| crystal | symmetry | case | functional | remark | result | experiment |
|---|---|---|---|---|---|---|
| Ca2MnBr6 | C2/m, No. 12 | - | r2SCAN+rVV10 | - | average interlayer distance d 6.294 Å | - |
| Sr5Mg | - | (10-10)-oriented film, ~12 Å thick ({11-20} of the parent hexagonal lattice), outermost Sr replaced by Cd | DFT-LDA | doubtful | N(E) within ~0.2 eV of EF 0.861 states/eV per atom | - |
| Na2Li2IrO4 | C2/m, No. 12 | (001) surface plane, thickness t = 6.0 Å | HSE | - | net magnetization 0.1 μB/atom | - |
| IrRh | Pmmn, No. 59 | - | MS0 | - | N(E) within ~0.2 eV of EF 1.011 states/eV per atom | - |
| Hf2ZnC | P63/mmc, No. 194 | P replacing C (PC), sublattice concentration 1/8 | r²SCAN | doubtful | substitutional energy 0.6 eV | - |
| chalcopyrite MgSiAs2 | - | Cl replacing As (ClAs), doped with 12.5% chlorine | DD-RSH-CAM | - | calculated largest gap near EF 1.004 eV; calculated HOMO-LUMO gap 1.004 eV | undoped MgSiAs2 (I-42d): band gap 1.83 eV |
| VAu8 | I4/mmm, No. 139 | - | SevenNet-0 (machine-learned potential) | not the ground state | V/N 18 A^3/atom | - |
| In2GaBAs4 | Pmm2 | N substituting for As (next to 2 B), 1 in 16 | PBEsol+D3 | doubtful: it includes the strain energy of another functional's geometry | substitutional energy -0.2 eV | - |
| La3IrPd2Sn3 | P-62m, No. 189 | (10-10) surface plane, thickness t = 13.1 Å | BEEF-vdW | - | calculated band gap 0.0 eV | - |
| Mg4Ag5Bi | P4/mmm, No. 123 | - | GGA-PBEsol | - | N(E) within ~0.2 eV of EF 0.333 states/eV per atom | - |
| La2SbBr2 | P-3m1, No. 164 | - | r2SCAN+D3(BJ) | - | V/N 35 A^3/atom | - |
| Fe2AlSi | Pm-3m | neutral Si vacancy (site 2 of 2), 32-atom cell, from the pure elements | PET-OMat-S (machine-learned potential) | - | formation energy 3.7 eV | - |
| Hf4NbN4 | I4/m, No. 87 | neutral antisite Nb on the Hf sublattice (NbHf), relative to the pure elements, supercell of 36 atoms | GGA-PBEsol | - | formation energy 1.0 eV | - |
| MnIr2Al4 | - | (0001)-oriented film, thickness t ≈ 13 Å (ordered-cell indices) | DFT-LDA | - | N(E) within ~0.2 eV of EF 0.575 states/eV per atom; spin polarization around the Fermi energy -45.09 %; maximum local spin moment 2.837 Bohr magnetons | - |
| AgNiO2 | - | (100) film, about 10 Å thick (on the ordered crystal's own axes) | r²SCAN | - | maximum local spin moment 0.824 Bohr magnetons | - |
| IrCoGe4 | P4/mmm, No. 123 | (101) surface plane, thickness t = 10.0 Å | BLYP | - | work function 4.3 eV | - |